{"compound": "In2GaAlO6", "space_group": "P-6m2", "system": "+0.5% biaxial strain in the (0001) plane", "method": "DFT-PBEsol", "strain energy [meV atom⁻¹]": 0.453, "⟨σ_∥⟩ (tension positive) [GPa]": 1.534}
{"compound": "CdZn2Te3", "space_group": "C2221", "method": "DFT-PBE", "hole effective mass m_h* harmonically averaged over directions [mₑ]": 0.164}
{"compound": "Ta3WS8", "space_group": "Imm2", "system": "-1.2% biaxial strain in the (010) plane", "method": "PBE+D3(BJ)", "longest S bond length in the first coordination shell [Å]": 2.456, "lattice strain perpendicular to the (010) planes [%]": 0.330}
{"compound": "Hf2Nb3N5", "space_group": "R-3m", "method": "DFT-PBE", "remark": "doubtful: it includes the strain energy of another functional's geometry", "formation enthalpy [eV/atom]": -1.25}
{"compound": "Fe3PtPd4Ni4", "space_group": "Pmm2", "system": "+1.5% shear strain between [100] and [010]", "method": "EAM (force field)", "strain energy [meV atom⁻¹]": 0.655, "tangential stress [GPa]": 1.103}
{"compound": "W4VN5", "space_group": "I4/m", "system": "at 4.5 GPa", "method": "DFT-PBEsol", "change in cell volume [%]": -1.261}
{"compound": "β-bismuth monoiodide", "space_group": "C2/m", "system": "initialized in form 1 of C2/m", "method": "PBE+D3(BJ)", "lattice parameter a [Å]": 14.56, "unit-cell parameter b [Å]": 4.373, "length of lattice vector c [Å]": 10.48, "crystal density [g/cc]": 7.072, "⟨d_NN⟩ [Å]": 3.088, "conventional-cell β [deg]": 109.0, "expt.": "a = 14.353, b = 4.423, c = 10.476 Å (beta, monoclinic base-centred, single crystal, 296 K, single-crystal X-ray diffraction, on the paper's own axes)"}
{"compound": "ZrPt3Se8", "space_group": "P2/m", "system": "4 GPa", "method": "PBE+D3(BJ)", "mean atomic volume [Å³ per atom]": 20.0}
{"compound": "In2Ga2SeTe3", "space_group": "Fmm2", "system": "+3% biaxial strain in the (100) plane, other dimensions held", "method": "DFT-r2SCAN", "hole effective mass m_h* harmonically averaged over directions [mₑ]": 0.443, "strain energy [meV atom⁻¹]": 5.621, "⟨σ_∥⟩ (tension positive) [GPa]": 0.957}
{"compound": "CsAgO", "space_group": "I4/mmm", "system": "input structure in space group I4/m", "method": "SevenNet-l3i5 (machine-learned potential)", "formation enthalpy [eV/atom]": -0.78}
{"compound": "VNb2TaO8", "space_group": "P2/m", "method": "PBE+U", "N(E) within ~0.4 eV of E_F [states/eV per atom]": 0.354, "spin polarisation in the vicinity of the Fermi level [%]": 15.14, "maximum local spin moment [Bohr magnetons]": 1.987}
{"compound": "BaSrTi2O6 (BST50)", "space_group": "R3m", "system": "+1% (0001) biaxial strain", "method": "PET-OMat-S+D3(BJ) (machine-learned potential)", "mean atomic volume [Å³ per atom]": 12.8}
{"compound": "Ti2NbVO8", "space_group": "Cmm2", "method": "MACE-MPA-0 (machine-learned potential)", "bulk elastic modulus [GPa]": 165}
{"compound": "TaWSi2C4", "space_group": "P3m1", "system": "-1.6% (0001) biaxial strain", "method": "DFT-r2SCAN", "mean atomic volume [Å³ per atom]": 11.7}
{"compound": "Sn3Se4Te2", "space_group": "P-3m1", "method": "PBE+D3(BJ)", "formation enthalpy [eV/atom]": -0.27}
{"compound": "Ta2NbSi6", "space_group": "C222", "system": "shear strain of +6.75% between the [100] and [001] directions", "method": "DFT-PBE", "⟨d_NN⟩ [Å]": 2.564, "shortest Nb–X distance (X in the first shell) [Å]": 2.576, "longest Nb bond length in the first coordination shell [Å]": 2.852}